Computed values

- K2(NO2)(NO3) in P1: DFT-r2SCAN calculated band gap 2.91 eV
- CdMgSSe in Pca21, no. 29: a hybrid's calculation of manganese's light (HSE06 ΔSCF on r²SCAN+U's structure, scaled to measurement) energy of Mn²⁺'s emission 2.189 eV
- Na2BaSi2O6 in P21: DFT-r2SCAN energy of formation -2.86 eV per atom
- LiNb2Se4 in P-3m1, no. 164: DFT-r2SCAN bulk modulus 45 GPa
- MgP2 in P43212, no. 96: DFT-r2SCAN energy of formation -0.48 eV per atom
- (100) orthorhombic calcium metaplumbate surface: DFT-r2SCAN surface energy 1.15 J/m²
- (0001) GaHfNi surface in P-62m, no. 189: RPA, on RPBE's structures adsorption energy of H in the RPA -0.76 eV, adsorption energy of CO in the RPA -2.83 eV, adsorption energy of H less that of CO in the RPA 2.07 eV
- BaO7Rb2Ta2 in I4/mmm, no. 139: DFT (LDA) bulk modulus 114 GPa